Simulation summary

Calculations on W3O8 in Cmmm with r2SCAN yield a shear modulus of elasticity of 143 GPa and a modulus of elasticity of 368 GPa. With r²SCAN+rVV10, we obtain for rhombohedral CsNO3 in No. 166 (spin-unpolarized) a formation enthalpy of -1.09 eV per atom. Experiment gives CsNO3 (P31) a formation enthalpy of -506 kJ/mol (298 K). Calculations on FeO(OH) in Pca21 with r²SCAN+U yield a K0 of 172 GPa. Measurements on FeO(OH) (goethite, Pnma) find a bulk modulus of 129 GPa (powder, 298 K, synchrotron XRD). With PBE, we obtain for BaLu2F8 in I-42m a magnetization M of 0.00 μ_B/atom. With r²SCAN+U+rVV10, we obtain for monoclinic Cs2MnAuF8 in No. 12 a formation enthalpy of -2.44 eV per atom. With r²SCAN+rVV10, we obtain for Sn2(BF4)F3 in C2/m a calculated bandgap of 4.46 eV. Calculations on tetragonal Cs2ScF5 in No. 123 with r2SCAN yield a shear modulus of elasticity of 13 GPa and a modulus of elasticity of 32 GPa. With a learned potential, on a structure that the potential relaxed and DFT didn't, we obtain for tetragonal Ti4Co8Ga3C2 in No. 123 a mean atomic volume of the structure optimised with a machine-learned potential and not with DFT of 11.41 Å³/atom, a MLIP formation energy (MLIP-relaxed structure, no DFT relaxation) of -0.303 eV per atom and a ML-potential decomposition energy (negative if stable, structure relaxed by the potential and not by DFT) of 197 meV/atom. With r2SCAN, we obtain for cubic Ni2FeO4 in No. 227 a mass density of 5.73 g/cm³, an atomization energy per atom of 4.98 eV per atom and a DOS at the Fermi level of 0.37 per eV per atom. With r2SCAN, we obtain for tetragonal Y2PtTl in No. 123 a mass density of 9.67 g/cm³, a formation energy ΔEcp relative to the most competing phases of 10 meV/atom, an atomization energy per atom of 4.92 eV per atom and a DOS at the Fermi level of 0.64 per eV per atom. With r2SCAN, we obtain for Co2InSe4 in P-42m a largest atomic magnetic moment of 2.25 μB, a spontaneous magnetization of 0.00 T, a magnitude of the spin polarization at the Fermi level of 0.0 % and a magnetic energy difference ΔE = E_other − EFM (lowest-energy other order) of -174 meV per magnetic atom. Calculations on Na3GdF6 in R-3 with r²SCAN+rVV10 yield a mass density of 3.72 g/cm³, a formation energy ΔEcp relative to the most competing phases of 107 meV/atom and an atomization energy per atom of 4.79 eV per atom. Calculations on orthorhombic Ba2CuPdO4 in No. 74 with r2SCAN yield an atomic volume of 19.2 Å³/atom. With r²SCAN+rVV10, we obtain for tetragonal Ba2NiF6 in No. 139 a formation enthalpy of -3.61 eV per atom. With r2SCAN, we obtain for BaMg2MoO6 in P-1 a calculated Eg (direct) of 2.52 eV. Calculations on orthorhombic MnFeO4 in No. 74 with HSE06 yield a calculated Eg (direct) of 3.04 eV and a mass density of 4.57 g/cm³. With r²SCAN+rVV10, we obtain for hexagonal Na6ZnSe4 in No. 186 a calculated Eg (direct) of 2.21 eV. In the lab, it shows a band gap of 3.0 eV (powder, diffuse reflectance). With a fit to the RPA's screening (on r²SCAN's bands), we obtain for KCaCl3 in R3c an inverse screening length μ of 1.27 Å⁻¹. With HSE06, we obtain for cubic Rb2NiF6 in No. 225 a calculated Eg (direct) of 4.67 eV. Calculations on monoclinic RbFeS2 in No. 15 with r²SCAN+rVV10 yield a mass density of 3.27 g/cm³ and an atomization energy per atom of 4.03 eV per atom. As measured, it has a density of 3.21 g/cm³ (X-ray density, X-ray diffraction). With r2SCAN, we obtain for cubic Li2PdGe in No. 216 a formation enthalpy of -0.55 eV per atom. Calculations on Sr3Si5 in P-62m with PBE yield a calculated bandgap of 0.00 eV. With r²SCAN+U, we obtain for rhombohedral Fe3CrO6 in No. 155 an atomic volume of 10.1 Å³/atom. With anisotropic Eliashberg theory in PBEsol, we obtain for tetragonal BaPtSn3 in No. 107 a superconducting transition temperature from anisotropic Eliashberg theory of 0.0 K. With r2SCAN, we obtain for B4CO4 in I-4 an atomic volume of 6.7 Å³/atom. Calculations on cubic Rb2NaYBr6 in No. 225 with r²SCAN+rVV10 yield a magnetization M of 0.00 μ_B/atom. With PBEsol, we obtain for trigonal Cs2HfF6 in No. 164 a mass density of 5.33 g/cm³. Calculations on tetragonal TaV2Si in No. 121 with r2SCAN yield a magnetization M of 0.00 μ_B/atom. Calculations on 2H-AuAlO2 with PBE yield a calculated Eg (direct) of 1.88 eV. Calculations on tetragonal Hf2ZrGeO8 in No. 121 with evGW0 from r²SCAN yield a minimum direct band gap (evGW0) of 6.83 eV. Calculations on monoclinic LaBi(BO3)2 in No. 11 with PBE yield a calculated Eg (direct) of 3.87 eV. Calculations on monoclinic Li2MnFeO4 in No. 15 with PBE+U yield a calculated Eg (direct) of 1.78 eV.